Calculated properties

r2SCAN+U gives FeIn(BO3)2 (R-3) a volume of 9.7 Å^3/atom.
DFT-HSE06 predicts that zircon LuVO4 has a volume of 12.8 Å^3/atom. Experiment gives LuVO4 (I41/amd) a volume of 12.80 Å³/atom (298 K, diffraction).
r2SCANh gives Cd12Zn3SnS16 (I-43m) (NM calculation) a volume of 24.5 Å^3/atom.
DFT-HSE06 gives Pb3TiO5 (P21) a volume of 18.9 Å^3/atom.
r2SCAN+rVV10 predicts that MnTi3S8 (R-3m) has a volume of 19.5 Å^3/atom.
DFT-r2SCAN gives Nb48Si16C (P2) (NM calculation) a volume of 16.9 Å^3/atom.
r2SCANh predicts that LaSc7In24S48 (R3) has a volume of 22.1 Å^3/atom.
DFT-HSE06 predicts that LaGaO3 (Imma) has a volume of 11.8 Å^3/atom. In experiments on LaGaO3 (Pnma), the volume is 11.74 Å³/atom (diffraction).
r2SCAN+rVV10 gives ScZr3N4 (Pm-3m) a volume of 11.8 Å^3/atom.
DFT-r2SCAN predicts that L-SbOF has a volume of 16.9 Å^3/atom. Experimentally, it has a volume of 16.62 Å³/atom (diffraction).
r2SCAN+U gives NaCaMgFeSi4O12 (C2) a volume of 10.9 Å^3/atom.
DFT-r2SCAN predicts that UTc2Ni (P4/mmm) has a volume of 15.1 Å^3/atom.
r2SCAN+rVV10 predicts that K2PbTe2 (Cmc21) has a volume of 38.1 Å^3/atom.
DFT-r2SCAN predicts that Rb8Li8Mg7NiO16 (Cm) has a volume of 13.9 Å^3/atom.
DFT-r2SCAN predicts that rocksalt LiH has a volume of 8.0 Å^3/atom. Experimentally, LiH (Fm-3m) has a volume of 8.45 Å³/atom (diffraction).
r2SCAN+rVV10 gives Ag8NiSn3Te4S8 (Cm) a volume of 25.6 Å^3/atom.
DFT-r2SCAN gives HfGeO4 (I4_1/a) a volume of 10.3 Å^3/atom. Experimentally, HfGeO4 (I41/a) has a volume of 10.34 Å³/atom (diffraction).
optB86b-vdW gives HgAs (P-3m1) a volume of 27.5 Å^3/atom.
DFT-r2SCAN predicts that YMnB (P4/nmm) has a volume of 16.8 Å^3/atom.
DFT-r2SCAN predicts that Ba3ZrRu2O9 (P6_3/mmc) has a volume of 13.9 Å^3/atom. Experiment gives it a volume of 13.76 Å³/atom (diffraction).
r2SCAN+rVV10 gives SrMo2O5(SeO3)2 (P-1) a volume of 14.5 Å^3/atom. Experimentally, it has a volume of 14.75 Å³/atom (200 K, diffraction).
DFT-r2SCAN gives AcPtAl (P2_13) a volume of 25.7 Å^3/atom.
DFT-r2SCAN gives Yb3PbO (Pm-3m) a volume of 21.8 Å^3/atom. When it is measured, the volume is 22.94 Å³/atom (diffraction).
DFT-r2SCAN predicts that ZnTiF6 (R-3) has a volume of 12.9 Å^3/atom.